Simulation summary

crystal	space group	case	experimental value	theory	remark	result
3R-molybdenum(IV) sulfide	R3m	at a pressure of 4 GPa	-	LDA (VWN)	-	calculated band gap 0.43 eV
orthorhombic SiGe7	Pmm2	strained +2.25% in shear between [100] and [010]	-	DFT-PBE	without LO-TO splitting	highest zone-center phonon frequency 372 cm⁻¹
InGa2As2Sb	P3m1	+3% biaxial strain in the (0001) plane	-	DFT-PBEsol	-	volume 27.7 Å³ per atom
orthorhombic HfTiSi2	Pmn21	biaxial ε_∥ = -0.75%, (001) plane	-	DFT-PBE	-	volume 15.9 Å³ per atom
monoclinic InGa2AlSe6	Cm	-	-	DFT-PBE	-	mean distance from the Se site to its first shell of neighbours 2.633 Å
hexagonal VTaSe4	P-6m2	biaxial ε_∥ = +0.8%, (0001) plane	-	DFT-r2SCAN	-	net magnetic moment 0.16 μB per atom
SnGe7Si2	R3m	-2% biaxial strain in the (0001) plane	-	DFT-PBE	-	strain normal to the (0001) plane 0.951 %
monoclinic B6AsSb5	Cm	-	-	MACE-MPA-0 (machine-learned potential)	-	shear modulus (Hill average) 54.66 GPa; Young's modulus (Hill average) 142.1 GPa; Poisson's ratio (Hill average) 0.300; Vickers hardness (empirical estimate) 8.254 GPa; longitudinal speed of sound in a polycrystal 5.731 km/s; transverse speed of sound in a polycrystal 3.065 km/s
rhombohedral VNbCB	R3m	-	-	DFT (LDA)	-	volume 10.2 Å³ per atom
cubic K3Bi	Fm-3m	-	-	PET-OMat-S (machine-learned potential)	-	bulk modulus 12 GPa
monoclinic TaPtSe4	P2/m	at a pressure of 6 GPa	-	optB88-vdW	-	calculated band gap 0.00 eV
rhombohedral HgZnSeTe	R3m	(10-10) biaxial strain, ε_∥ = -3%, ε_⊥ = 0	-	Stillinger-Weber (force field)	-	lowest optical phonon at the zone centre (negative if imaginary) 57.01 cm⁻¹
tetragonal Cu2MnPbS4	I-42m	-	-	MACE-MPA-0 (machine-learned potential)	-	elastic constant C44 9.61 GPa; Poisson's ratio (Hill average) 0.424; longitudinal speed of sound in a polycrystal 3.629 km/s; transverse speed of sound in a polycrystal 1.315 km/s; elastic Debye temperature 161.3 K
ZrTaNb4N6	P3m1	-	-	rSCAN	-	density of states within about 0.4 eV of the Fermi level 0.439 states/eV per atom
trigonal tritin tetranitride	P31c	-	-	PET-MAD-S 1.6 (machine-learned potential)	without LO-TO splitting	highest zone-center phonon frequency 751 cm⁻¹
CsMn2P2	I4/mmm	-0.8% biaxial strain in the (001) plane	CsMn2P2 (I4/mmm): ordered moment = 2.94 μB (for Mn, at 3.5 K, by neutron diffraction, on a powder)	DFT (LDA)	-	density of states within about 0.2 eV of the Fermi level 0.628 states/eV per atom; spin polarisation near the Fermi level -62.83 %; largest spin moment on one atom 1.936 μB; energy relative to the unstrained cell 0.968 meV/atom; mean in-plane stress, positive in tension -1.069 GPa
ZnMnO3	I4/mcm	-	-	DFT-PBE	-	largest spin moment on one atom 2.095 μB
D022 titanium trialuminide	-	-0.8% uniaxial deformation along [110]	-	DFT-PBE	without LO-TO splitting	highest zone-center phonon frequency 353 cm⁻¹
cubic BaPbTi2O6	Fm-3m	-	-	MACE-MPA-0+D3(BJ) (machine-learned potential)	-	bulk modulus 178 GPa
PbSnSeTe	R3m	-2.4% biaxial strain in the (0001) plane	-	DFT-PBE	-	volume 30.6 Å³ per atom
orthorhombic Ge9Sn	Imm2	-	-	DFT-PBE	-	volume 25.2 Å³ per atom
MgHgH3F	Amm2	-	-	DFT-PBEsol	-	lattice constant a 3.072 Å; lattice constant b 6.513 Å; lattice constant c 7.130 Å; density 5.748 g/cm³; mean distance to the nearest neighbour 1.895 Å; shortest distance from H to its first shell of neighbours 1.791 Å
trigonal MgCuZn4O6	P3m1	biaxial ε_∥ = +1.5%, (0001) plane	-	DFT-PBE	-	largest spin moment on one atom 0.313 μB; energy relative to the unstrained cell 3.461 meV/atom; mean in-plane stress, positive in tension 2.861 GPa
TaNbC2	P-6	+1.6% biaxial strain in the (0001) plane	-	DFT-PBEsol	doubtful: the cells may differ in a second way, such as a distortion that only some of them made, so their differences needn't come from the stated change	density of states within about 0.4 eV of the Fermi level 0.589 states/eV per atom; energy relative to the unstrained cell 8.233 meV/atom; mean in-plane stress, positive in tension 6.185 GPa
tetragonal Pb3Hf2NbO9	P4/mmm	-	-	LAK	doubtful	density of states within about 0.4 eV of the Fermi level 0.207 states/eV per atom
monoclinic SnSi2O6	C2	biaxial ε_∥ = -0.75%, (001) plane	-	WC	-	calculated band gap 3.36 eV
trigonal In2AlNSb2	P3m1	-	-	DFT-HSE06	-	calculated band gap 0.00 eV
trigonal ScCu2InO4	P-3m1	biaxial ε_∥ = +1.5%, (0001) plane	-	DFT-r2SCAN	-	lattice constant a 3.315 Å; lattice constant c 11.40 Å; density 5.368 g/cm³; mean distance to the nearest neighbour 1.912 Å; shortest distance from Cu to its first shell of neighbours 1.821 Å; longest distance from Cu to its first shell of neighbours 1.838 Å
orthorhombic MnFe3Ge8	C222	-	-	PET-OMat-S (machine-learned potential)	-	bulk modulus 109 GPa
monoclinic In3GaSb4	Pm	-	-	DFT-PBE	-	formation energy -0.11 eV per atom
2H-stannic sulfide	P-3m1	-	highest zone-centre phonon = 339 cm⁻¹ (single crystal, room-temperature far-infrared reflectivity)	PET-OMAD-S+D3(BJ) (machine-learned potential)	without LO-TO splitting	highest zone-center phonon frequency 335 cm⁻¹
cubic Mg3ZnO4	Pm-3m	-	-	PET-MAD-S 1.6+D3(BJ) (machine-learned potential)	-	energy relative to the R-3m structure -2.58 meV/atom